crystal; space group; system; theory; remark; highest-frequency Γ mode without LO–TO splitting [cm⁻¹]; experiment
In3AlNP3; Cm; -; MACE-MPA-0 (machine-learned potential); without LO-TO splitting; 487; -
Al₂Ga₂P₂BiSb; Pmm2, No. 25; -; r²SCAN; without LO-TO splitting; 390; -
V₅Al; Cmmm, No. 65; -; GGA-PBEsol; without LO-TO splitting; 390; -
Ga₅P₂As₂Sb; I4̄m2, No. 119; -; PET-OMAD-S (machine-learned potential); without LO-TO splitting; 341; -
ordered Mg₀.₄Cd₀.₆S; Imm2, No. 44; +2% (100) biaxial strain, out-of-plane dimension fixed; GGA-PBEsol; without LO-TO splitting; 328; -
La₂AsSe; P4/mmm, No. 123; -; AM05; without LO-TO splitting; 186; -
InGaS₃; Cmc2₁, No. 36; -; r2SCAN+D3(BJ); without LO-TO splitting; 394; -
CaMgSbCl; R3̄m, No. 166; -; rVV10; without LO-TO splitting; 253; -
AlTe; Fm3̄m, No. 225; -; r²SCAN; without LO-TO splitting; 124; -
Ni2B; I4/mcm; +1% biaxial strain in the (001) plane; PET-MAD-S 1.6 (machine-learned potential); without LO-TO splitting; 468; -
ZrO₂; C2/m, No. 12; with the lattice vectors of SnO₂; GGA-PBEsol; without LO-TO splitting; 783; unstrained ZrO2 (monoclinic, P21/c): highest zone-centre phonon = 753 cm⁻¹ (powder, Raman spectroscopy)
BaSrAg₂S₂Se; Cm, No. 8; P = 1 GPa; GGA-PBEsol; without LO-TO splitting; 271; -
Pb₂CuAuO₄; P4/mmm, No. 123; -; MACE-MPA-0 (machine-learned potential); without LO-TO splitting; 613; -
Y₂LuAlO; P4/mmm, No. 123; -; MACE-MPA-0 (machine-learned potential); without LO-TO splitting; 361; -
CsKH2; R3m; -; LDA; without LO-TO splitting; 783; -
NbRu₂Cu; P4/mmm, No. 123; -; r²SCAN; without LO-TO splitting; 236; -
Na2In2S3Te; C2; -; r²SCAN; without LO-TO splitting; 326; -
WSnPtS₆; Cm, No. 8; -; rVV10; without LO-TO splitting; 389; -
SrBaNBr; R-3m; -; GGA-PBEsol; without LO-TO splitting; 419; -
InN; -; -2.4% strain along [112̄0], no Poisson relaxation; AM05; "doubtful: the result may have an error that comes from the set-up or the analysis; without LO-TO splitting"; 585; InN (F-43m): highest zone-centre phonon = 457 cm⁻¹ (film, Raman scattering)
Y₂AlGaN₄; C2/m, No. 12; -; GGA-PBEsol; without LO-TO splitting; 604; -
Zr₅Te; C2/m, No. 12; -; r²SCAN; without LO-TO splitting; 194; -
Cu₃Sn₄; C2/m, No. 12; -; r²SCAN; without LO-TO splitting; 202; -
Ta₂Ru₃VN₆; P6̄m2, No. 187; -; GGA-PBEsol; without LO-TO splitting; 640; -
BSi₂P; I4̄2d, No. 122; P = 2 GPa; HSE; without LO-TO splitting; 794; -
Ba₂LuO₃Cl; P4/nmm, No. 129; -; r²SCAN; without LO-TO splitting; 583; -
Ga3AlPAs3; P3m1; +1% biaxial strain in the (0001) plane; PET-OMat-S+D3(BJ) (machine-learned potential); without LO-TO splitting; 372; -
KGeP; R3m, No. 160; -; SG4; without LO-TO splitting; 356; -
Sb₂Se₂Te; R3̄m, No. 166; applied [112̄0]–[0001] shear of +3%; rVV10; without LO-TO splitting; 178; -
PtZnSi; F-43m; -; GGA-PBEsol; without LO-TO splitting; 242; -
AlPS₄; I4̄, No. 82; -; LDA; without LO-TO splitting; 545; -
Li₃PSe₄; I4̄2m, No. 121; -; SevenNet-0 (machine-learned potential); without LO-TO splitting; 351; -